First-principles data

Calculations on ordered Ta0.5Nb0.5I3Br [C2, monoclinic] (uniaxial strain ε = -1.5% along [010]) with HSE06+D3 yield a theoretical E_gap of 0.77 eV. With PET-OMat-S (machine-learned potential), we obtain for RuNi3Pt2 [P3m1, trigonal] a volume per atom of 13.2 Å3/atom. Calculations on Mg2TiNbIr2Zn2 [P-4m2] with r²SCAN+SOC yield a theoretical E_gap of 0.00 eV. With vdW-DF-cx, we obtain for BaPb2Te3 [P-3m1, trigonal] a theoretical min. direct gap of 1.203 eV. Calculations on C16H4Cl4N4 [P-1, triclinic] (under biaxial strain of +1% in the (001) plane) with PBE0 yield a theoretical min. direct gap of 3.039 eV. Calculations on Fe5B2Si [I4/mcm, tetragonal] (at 3 GPa) with PBEsol+DMFT yield a maximum dynamically screened moment of a d shell in the paramagnetic state of 0.884 μ_B, a largest instantaneous d-electron local moment of 1.912 μ_B and a QP mass enhancement of 2.193. Calculations on B5PAs4 [R3m] with SevenNet-l3i5 (machine-learned potential) yield a bulk elastic modulus of 130 GPa. Calculations on La4SnSe3 [I4/mmm, tetragonal] (uniaxial strain ε = -2.25% along [110]) with r²SCAN-L yield an average DOS within approximately ±0.2 eV of the Fermi level of 0.460 states/eV per atom. Calculations on Au9AlSn2 [P4/mmm, tetragonal] with MACE-MPA-0 (machine-learned potential) yield a volume per atom of 18.9 Å3/atom. Calculations on In5AsSb4 [R-3m] (at 2 GPa) with r2SCAN meta-GGA yield a change in cell volume of -3.135 %. Calculations on ordered Sb2Se1.25S0.25Te1.5 [Cm, monoclinic] (uniaxial strain ε = -1.5% along [100]) with rev-vdW-DF2 yield a volume per atom of 29.3 Å3/atom. Calculations on Ru3CuPtNi7 [Pmmm, orthorhombic] with PBEsol+DMFT yield a maximum dynamically screened moment of a d shell in the paramagnetic state of 0.479 μ_B, a largest instantaneous d-electron local moment of 1.601 μ_B and a QP mass enhancement of 1.592. Calculations on hcp Ru (under biaxial strain of -1.6% in the (0001) plane) with MS-PBEl yield a volume per atom of 13.1 Å3/atom. Experimentally, unstrained Ru (P63/mmc) has a volume of 13.55 Å³/atom (diffraction). Calculations on Mo3Co2NiSi3 [P3m1, trigonal] with DFT (PBEsol) yield a single-crystal elastic constant C33 of 304.3 GPa, a single-crystal elastic constant C44 of 35.55 GPa, a Poisson's ratio (Voigt–Reuss–Hill average) of 0.425, a polycrystalline longitudinal sound velocity of 5.865 km/s, an aggregate shear-wave velocity VS of 2.116 km/s and a θD from the mean sound velocity of 297.0 K. Calculations on YRhZn4 [F-43m, cubic] with r2SCAN meta-GGA yield a volume per atom of 15.5 Å3/atom. Calculations on ordered Ga0.5Al0.5P [P3m1, trigonal] (under biaxial strain of +1% in the (0001) plane) with DFT (PBEsol) (remark: without LO-TO splitting) yield a highest-frequency Γ mode without LO–TO splitting of 427 cm⁻¹.